| formula | space group | system | method | remark | result | experiment |
|---|---|---|---|---|---|---|
| tetragonal Hg2SeS | P-4m2, #115 | - | WC | - | calculated energy band gap 0.00 eV | - |
| trigonal NbMo2 | P-3m1, #164 | neutral Mo vacancy (VMo), 27-atom cell, Nb-rich | SevenNet-l3i5 (machine-learned potential) | - | ΔEf 2.50 eV | - |
| K5CuSb2 | R-3m | under +1.2% of biaxial strain in the (0001) plane (on the ordered crystal's own axes) | HSE06 hybrid DFT | - | calculated largest gap near EF 1.523 eV; calculated energy gap between occupied and unoccupied states 1.523 eV | - |
| W(111) | - | 7.4 Å film | DFT-LDA | - | density of states within about 0.2 eV of the Fermi energy 0.947 states/eV per atom | - |
| Ca3Au | Pnma | - | r2SCAN meta-GGA | doubtful: it includes the strain energy of another functional's geometry | formation energy -0.50 eV/atom | - |
| tetragonal PtAu | P4/mmm, #123 | - | PW91 | - | shear modulus (VRH average) 31.35 GPa; Hill Young's modulus EH 89.09 GPa; polycrystalline Poisson's ratio ν (Hill average) 0.421; longitudinal wave velocity of the polycrystalline aggregate 3.447 km s⁻¹; aggregate shear-wave velocity VS 1.273 km s⁻¹; Debye temperature from elastic wave velocities 167.9 K | - |
| orthorhombic V2AlO4 | Imma, #74 | Mn on the vanadium site (Mn(V)) (6-fold site), 1 in 8 | HSE06 hybrid DFT | - | total magnetization of the cell 22 Bohr magnetons; largest single-site spin moment (m_max) 4.521 Bohr magnetons | - |
| orthorhombic CuTaO3 | Cmcm, #63 | neutral Cu vacancy (VCu), 30-atom cell | DFT (PBEsol) | - | calculated largest gap near EF 1.795 eV; calculated energy gap between occupied and unoccupied states 0.000 eV | undoped CuTaO3 (R-3c): band gap = 2.23 eV (powder, diffuse reflectance) |
| rock-salt HfC(001) | - | 9.2 Å film | DFT (PBEsol) | - | mean NN distance 2.261 Å; distance between the top and bottom atomic planes of the slab 6.940 Å; shortest nearest-neighbor distance 2.220 Å | - |
| AuSn2 | Fm-3m | - | PBE+SOC | - | density of states within about 0.2 eV of the Fermi energy 0.513 states/eV per atom; average band velocity magnitude at EF 9.288 10⁵ m/s | - |
| cubic MgZn3O4 | P-43m, #215 | Cu on the Zn site (CuZn), 8.33% Cu | DFT (PBE) | - | total magnetization of the cell 1 Bohr magnetons; largest single-site spin moment (m_max) 0.574 Bohr magnetons | - |
| trigonal W3MoN4 | P3m1, #156 | - | DFT (PBE) | - | lattice parameter along the a axis 2.927 Å; unit cell dimension c 12.82 Å | - |
| Na3As-type Rb3As(0001) | P63/mmc, #194 | 10.9 Å film | DFT (PBE) | doubtful | density of states within about 0.2 eV of the Fermi energy 0.189 states/eV per atom | - |
| hexagonal InS | P-6m2, #187 | 2D form, 2 layers | PBE0@PBE | - | ionisation energy 6.89 eV | - |
| rhombohedral perovskite CsGeCl3 | - | - | GLLB-SC | - | calculated energy band gap 3.23 eV | - |
| monoclinic AlGa2B3N6(010) | Cm, #8 | 12.9 Å film | DFT (PBEsol) | doubtful: the cells may differ in a second way, such as a distortion that only some of them made, so their differences needn't come from the stated change | γ_surf 0.51 J m-2 | - |
| monoclinic ZrSnS4 | P2/m, #10 | 2D form, 1 layer | revPBE | - | ionisation energy 6.43 eV | - |
| orthorhombic Ti3MoN2(100) | Imm2, #44 | 4.1 Å film | DFT-LDA | - | γ_surf 2.19 J m-2 | - |
| MoS2 | - | 2D form | DFT (PBE) | - | electron affinity 4.17 eV | - |
| monoclinic SnMoO5 | P21/m, #11 | 2D form, 2 layers | vdW-DF-C09 | - | electron affinity 5.96 eV | - |
| orthorhombic Nb2WMoS8 | Pmm2, #25 | Ta on the Mo site (TaMo), 1 in 4 | r²SCAN+rVV10 | doubtful: it includes the strain energy of another functional's geometry | substitution energy -0.69 eV | - |
| Bi4I3Br | Cm | Si substituting for Bi (site 3 of 4), 1 in 12 | PBE+D3(BJ) | doubtful | substitution energy 1.40 eV | - |
| zinc-blende SiC(110) | - | 7.7 Å film, hydrogen-capped | DFT (PBE) | - | γ (relative to bulk and molecular H2) -0.081 J m-2 | - |
| Si6GeC5 | P31m | neutral Ge-on-C antisite (site 1 of 2), 36-atom cell, from the pure elements | DFT (PBE) | - | ΔEf 3.78 eV | - |
| hexagonal NaSnP(11-20) | P63mc, #186 | 3.8 Å film | DFT (PBE) | - | ionisation energy 3.78 eV | - |
| Sc4ZrTi2O12 | R-3 | - | rigid-ion Morse (force field) | - | elastic tensor component C44 128.1 GPa; highest Γ-point phonon frequency of the simulation cell 830.1 cm-1; energy of mixing ΔE_mix (reference states: Sc4Ti3O12 and Sc4Zr3O12, both in space group R-3) -7.772 meV per atom | - |
| LuGaO3 | C2/m | neutral Lu vacancy, 30-atom cell | r2SCAN meta-GGA | - | total magnetization of the cell 3 Bohr magnetons; largest single-site spin moment (m_max) 0.555 Bohr magnetons | - |
| orthorhombic ZrNiSi2 | Pmn21, #31 | - | SevenNet-l3i5 (machine-learned potential) | - | bulk modulus B0 133 GPa | - |
| tetragonal In2PN | P-4m2, #115 | Si on the P site (SiP), 1 in 8 | PW91 | - | calculated energy gap between occupied and unoccupied states 0.000 eV | - |
| trigonal Rb2Hg7 | P-3m1, #164 | - | MACE-MPA-0 (machine-learned potential) | - | volume 34.4 A^3/atom | - |
| GaAs(110) | - | 6.1 Å film | DFT-LDA | doubtful: it includes the strain energy of another functional's geometry | γ_surf 0.83 J m-2 | surface energy = 0.76 J/m² (single crystal, (110) face, double cantilever beam) |
| CdCl2-type CoCl2 | R-3m | - | r²SCAN+rVV10 | - | largest single-site spin moment (m_max) 2.602 Bohr magnetons | ordered moment = 3.1 μB (rhombohedral, for Co, neutron diffraction) |